Compound & Symmetry & Case & measured & Functional & Remark & Result \\
\hline
C12H12F12 & P-1 & - & volume = 10.16 Å³/atom (293 K, diffraction) & DFT (LDA) & - & average volume per atom 8.6 Å^3/atom \\
rhombohedral Al$_{2}$GaB$_{2}$As$_{5}$ & R3m & - & - & DFT (r2SCAN) & - & average volume per atom 19.1 Å^3/atom \\
rhombohedral europium(III) oxybromide & R$\bar{3}$m & - & - & SevenNet-l3i5 (machine-learned potential) & - & B$_{0}$ 22 GPa \\
LiFeI4 & P2/m & spins alternating (001) planes & - & vdW-DF-cx & doubtful: a label or description may not fit the structure that was computed & largest local magnetic moment (spin contribution) 3.465 μB \\